PBE+D3(BJ) predicts that diamond-cubic silicon in Fd-3m (under 8 GPa) has a bulk modulus B_0 of 127 GPa. In experiments on Si (Fd-3m) at ambient pressure, the bulk modulus is 98 GPa (isothermal).
GGA-PBEsol predicts that Ga6AsSb5 in Cm has a V/N of 28 A^3/atom.
GGA-PBE predicts that BGaAlP₃ in Imm2 has a hole effective mass m_h* harmonically averaged over directions of 0.285 m₀.
GGA-PBE gives GeSi4 in R3m (+3% uniaxial strain along [11-20], other dimensions held) a hole effective mass m_h* harmonically averaged over directions of 0.200 m₀.
PBE+D3(BJ) gives MgSnO₂ in Pm a V/N of 16 A^3/atom.
GLLB-SC gives RbAu3Se2 in P-3m1 (+3.6% biaxial strain in the (0001) plane) a hole effective mass m_h* harmonically averaged over directions of 0.624 m₀.
HSE06@PBE predicts that defect chalcopyrite mercury thiogallate (+1% (001) biaxial strain) has a computed E_gap of 2.7 eV. When unstrained HgGa2S4 (I-4) is measured, the band gap is 2.79 eV (indirect).
r²SCAN predicts that PbSi7 in I-42m has a V/N of 22 A^3/atom.
GGA-PBEsol gives FePSe₃ in R-3 (-0.5% (0001) biaxial strain) (remark: doubtful) an average DOS within approximately ±0.2 eV of the Fermi level of 0.569 states/eV per atom.
GGA-PBE predicts that WSbBi in Pmn21 has an a-axis lattice constant of 3.350 Å, a unit-cell edge length b of 7.177 Å, a unit cell dimension c of 6.388 Å, a ρ of 11.13 g/cm³ and an average nearest-neighbor distance ⟨d_NN⟩ of 2.739 Å.
GGA-PBE predicts that Ca2AuAs in Fm-3m (+3% biaxial strain in the (110) plane, other dimensions held) (remark: without LO-TO splitting) has a highest optical phonon frequency at Γ of 180 cm^-1.
r²SCAN gives ordered Mg₀.₅Zn₀.₅O in P3m1 (P3m1 atomic arrangement with 12% mixed pairs) (remark: doubtful: it includes the strain energy of another functional's geometry) a formation energy of -2.3 eV atom⁻¹.
HSE06@PBE predicts that Al₃GaP₂As₂ in Fmm2 has a computed E_gap of 1.9 eV.
MACE-MPA-0 (machine-learned potential) gives Hf₃NbC₄ in Pm-3m a V/N of 12 A^3/atom.
DFT-LDA gives Ni₂AgCu₃ in Pm a formation energy of 0.1 eV atom⁻¹.
GGA-PBE gives cubic SrTiO3 in Pm-3m (+2.25% shear strain between [110] and [001]) a computed lowest direct bandgap of 2.105 eV. In the lab, unstrained SrTiO3 (cubic perovskite, Pm-3m) shows a smallest direct gap of 3.75 eV.
HSE06@PBE gives Bi₃Te₂Se in P3m1 (remark: doubtful: the gap is so narrow that the bands may be crossed or inverted) a computed E_gap of 0.0 eV.
HSE predicts that In7AlAs8 in Pmm2 (+1.5% biaxial strain in the (001) plane) has a computed lowest direct bandgap of 0.502 eV.
PET-OMat-S (machine-learned potential) predicts that potarite (PdHg) in P4/mmm has a bulk modulus B_0 of 113 GPa.
GGA-PBE predicts that Fe₂PtNi in Pmmm has an average DOS within approximately ±0.2 eV of the Fermi level of 0.604 states/eV per atom, a mean Fermi speed of 4.247 10⁵ m/s, a spin polarization near E_F of -41.00 % and a maximum spin magnetic moment on a single atom of 2.723 μB.
EAM (force field) gives Fe₂PtPdNi₄ in Pmmm (remark: without LO-TO splitting) a highest optical phonon frequency at Γ of 294 cm^-1.
GGA-PBEsol gives cubic perovskite barium zirconate (initial space group Amm2) a V/N of 15 A^3/atom. Experiment gives it a volume of 14.73 Å³/atom (diffraction).
GGA-PBE gives cubic CaVO₃ in Pm-3m (under 2.5 GPa) a V/N of 11 A^3/atom.
GGA-PBEsol predicts that gray tin (tin) (-1% (001) biaxial strain) has a V/N of 34 A^3/atom. Measurements on unstrained Sn (Fd-3m) find a volume of 34.19 Å³/atom (diffraction).